nickeline (nickel arsenide), +1% biaxial strain in the (11-20) plane by DFT (PBEsol) → DOS near EF (about ±0.2 eV) 0.547 states/eV per atom, average Fermi velocity 5.810 10⁵ m/s, directionally averaged bare plasma frequency 6.517 eV, direction-averaged ρλ 8.177 10⁻¹⁶ Ω m², total energy per atom referenced to zero strain 1.682 meV atom⁻¹, average in-plane normal stress (+ tensile, − compressive) 1.850 GPa
NbZr3N4 in P-6m2 by r2SCAN meta-GGA → cell volume per atom 11.7 Å³ per atom
antifluorite potassium sulfide by DFT (PBEsol) → cell volume per atom 32.6 Å³ per atom; vs lab value: volume 33.65 Å³/atom (diffraction)
bcc tantalum, -1% biaxial strain in the (001) plane by DFT (PBEsol) → intrinsic resistivity at 300 K 12.2 μΩ cm; vs lab value: unstrained Ta (bcc, Im-3m): resistivity 12.45 μΩ cm (298 K)
CHfNTa in P4/mmm, no. 123 by SevenNet-0 (machine-learned potential) → ΔEf -1.20 eV/atom
Au2Cs in P6/mmm, no. 191 by DFT (PBE) → DOS near EF (about ±0.2 eV) 0.211 states/eV per atom
MoTi in Pm-3m, no. 221 by revPBE → DOS near EF (about ±0.2 eV) 1.821 states/eV per atom, average Fermi velocity 4.009 10⁵ m/s, directionally averaged bare plasma frequency 8.205 eV, direction-averaged ρλ 3.738 10⁻¹⁶ Ω m²
α-Sn in Fd-3m, +0.8% biaxial strain in the (110) plane by r2SCAN+SOC → DOS near EF (about ±0.2 eV) 0.044 states/eV per atom
hcp Zn in P63/mmc by r2SCAN meta-GGA → phonon-limited basal-plane resistivity at 300 K 5.960 μΩ cm, phonon contribution to the c-axis resistivity at 300 K 6.779 μΩ cm, electron-phonon coupling parameter 0.441, electronic mean free path at T = 300 K 16.90 nm; vs lab value: resistivity 5.9 μΩ cm (hexagonal, single crystal, in the basal plane, 298 K), resistivity 6 μΩ cm (along c, heading says room temperature, text says near 0 C), electron–phonon coupling constant 0.38 (by McMillan's formula, from measured Tc with mu* = 0.13)
hexagonal La2O3 in P-3m1, -0.5% uniaxial strain along [11-20] by DFT (PBEsol) → total energy per atom referenced to zero strain 0.129 meV atom⁻¹, σ_uniaxial (tensile > 0) -0.472 GPa
L12 Pt3Y by DFT (PBE) → DOS near EF (about ±0.2 eV) 0.695 states/eV per atom, average Fermi velocity 3.989 10⁵ m/s
AgLi in I4_1/amd, no. 141, on the lattice of AgAl by DFT (PBE) → DOS near EF (about ±0.2 eV) 0.329 states/eV per atom, average Fermi velocity 8.716 10⁵ m/s
InN2Sc in P4/mmm, no. 123, +5.4% shear strain between [001] and [110] by DFT (PBEsol) → bulk elastic modulus 195 GPa
BNO4 in I-4, no. 82 by DFT (PBEsol) → arithmetic mean of the Voigt and Reuss shear moduli 97.43 GPa, Hill-averaged Young's modulus 230.5 GPa, elastic tensor component C11 245.1 GPa, elastic tensor component C12 -7.80 GPa, elastic tensor component C13 103.2 GPa
fluorite-type PtSn2 in Fm-3m, +3% uniaxial strain along [111], other dimensions held by DFT (PBEsol) → in-plane ρ0 × λ (⊥ c) 13.97 10⁻¹⁶ Ω m², product of resistivity and electron mean free path along the c direction 13.09 10⁻¹⁶ Ω m², total energy per atom referenced to zero strain 8.938 meV atom⁻¹, σ_uniaxial (tensile > 0) 4.118 GPa
2H-LiNbS2 by PET-OMAD-S (machine-learned potential) → elastic tensor component C44 47.05 GPa, Poisson's ratio (Voigt–Reuss–Hill average) 0.229, polycrystalline longitudinal sound velocity 5.848 km/s, transverse sound velocity vt of the polycrystalline aggregate 3.468 km/s, ΘD (elastic) 459.9 K
AlB2-type HfB2 in P6/mmm by r2SCAN meta-GGA → DOS near EF (about ±0.2 eV) 0.096 states/eV per atom, directionally averaged bare plasma frequency 4.824 eV, Drude plasma frequency for light polarized in the basal plane 4.886 eV, ωp ∥ c 4.697 eV, direction-averaged ρλ 21.77 10⁻¹⁶ Ω m², in-plane ρ0 × λ (⊥ c) 21.13 10⁻¹⁶ Ω m²
CMoNNb in P3m1, no. 156 by r2SCAN meta-GGA (remark: without LO-TO splitting) → maximum zone-center phonon frequency (no LO-TO splitting) 632 cm⁻¹
antifluorite Na2Se in Fm-3m by PBEsol on HSE06 bands + SOC → isotropic average of the electron mobility at T = 300 K 103.9 cm² V⁻¹ s⁻¹
δ-titanium hydride by revPBE → DOS near EF (about ±0.2 eV) 0.590 states/eV per atom, average Fermi velocity 1.883 10⁵ m/s
HfNbC2 in P4/mmm by DFT (PBE) → cell volume per atom 11.7 Å³ per atom
SbZr in Fm-3m, no. 225 by PET-OMAD-S (machine-learned potential) → cell volume per atom 24.1 Å³ per atom
alpha-molybdenum diboride by DFT (PBE) → DOS near EF (about ±0.2 eV) 0.502 states/eV per atom, average Fermi velocity 6.337 10⁵ m/s
Al2AsSb in P-4m2, no. 115, at 4 GPa by r2SCAN meta-GGA → effective mass of electrons 0.22 m_e
lead sulfide in P6_3/mmc, no. 194 by vdW-DF-cx → calculated smallest valence-to-conduction band gap at the same k-point 1.353 eV; vs lab value: PbS (rocksalt, Fm-3m): smallest direct gap 0.41 eV (300 K, direct)
otavite (CdCO3) in R-3c by DFT (PBEsol) → elastic tensor component C44 34.94 GPa, Poisson's ratio (Voigt–Reuss–Hill average) 0.347, polycrystalline longitudinal sound velocity 5.486 km/s, transverse sound velocity vt of the polycrystalline aggregate 2.652 km/s, ΘD (elastic) 393.3 K
CuRu3 in P-6m2, no. 187 by DFT (PBEsol) → bulk elastic modulus 278 GPa
cubic barium fluoride by LAK → effective mass of electrons 0.50 m_e
CuNb in P6_3/mmc, no. 194 by r2SCAN+SOC → cell volume per atom 16.3 Å³ per atom
Ruddlesden-Popper Ba2ZrO4 in I4/mmm by HSE06@PBE → calculated smallest valence-to-conduction band gap at the same k-point 5.152 eV
tetragonal strontium carbide in I4/mmm, no. 139 by HSE06@PBE → calculated smallest valence-to-conduction band gap at the same k-point 3.756 eV
LuIn3 in Pm-3m by optB86b-vdW → DOS near EF (about ±0.2 eV) 0.413 states/eV per atom